Within MACE-MPA-0 (machine-learned potential), Ba4Zr3SnO12 (barium zirconium tin oxide) [No. 123] (-1% (001) biaxial strain) is found to have an E(ε) − E(0) of 2.979 meV/atom and an average of the two in-plane principal stresses (tension taken as positive) of -3.199 GPa.
Within GGA-PBEsol, ErNbC2 (erbium niobium carbide) [No. 166] is found to have a theoretical energy gap of 0.00 eV.
Within LDA (VWN), HgIn [R-3m] (+2.4% biaxial strain in the (0001) plane, other dimensions held) is found to have an average DOS within approximately ±0.2 eV of the Fermi level of 0.456 states/eV per atom and a mean Fermi speed of 11.72 10⁵ m/s.
Within GGA-PBEsol, Ta3NbC4 [Cmmm] (-1% uniaxial strain along [010]) is found to have an average DOS within approximately ±0.2 eV of the Fermi level of 0.336 states/eV per atom.
Within GGA-PBE, the Sr-Cr-Ga compound SrCrGa3 [No. 11] is found to have an atomic volume of 21.5 Å³ per atom.
CdSnO2 (cadmium tin oxide) [No. 129] (at p = 1 GPa) was studied in r2SCAN+D3(BJ), where its electron effective mass m* equals 0.47 m_0.
ordered NbW0.5Mo0.5S4 [No. 25] was studied in r2SCAN+rVV10, where its atomic volume equals 18.6 Å³ per atom.
Within revPBE, Au [No. 229] (remark: doubtful) is found to have an average DOS within approximately ±0.2 eV of the Fermi level of 0.290 states/eV per atom.
wolframite-type NiWO4 (NSP calculation) was studied in r²SCAN, where its E − E(FM start) equals 1335 meV per Ni atom.
Within GGA-PBEsol, MnO2 (manganese oxide) [No. 58] (uniaxial [001] strain of +3%) is found to have a net spin moment of 0.00 μ_B/atom.
wurtzite AlN [No. 186] was studied in GGA-PBEsol (remark: without LO-TO splitting), where its highest optical phonon frequency at Γ equals 718 cm^-1. Measurements on AlN (F-43m) find a highest zone-centre phonon of 646 cm⁻¹ (film, infrared spectroscopic ellipsometry).
HfPtSi2 (hafnium platinum silicide) [No. 31] (fixed TiPtSi2 cell) was studied in WC, where its average DOS within approximately ±0.2 eV of the Fermi level equals 0.292 states/eV per atom.